Na2C3O2 (C2/c): theory against experiment

Volume
- lab: 13.64 Å³/atom (293 K, diffraction)
- calculated, r²SCAN: 13.33 Å³/atom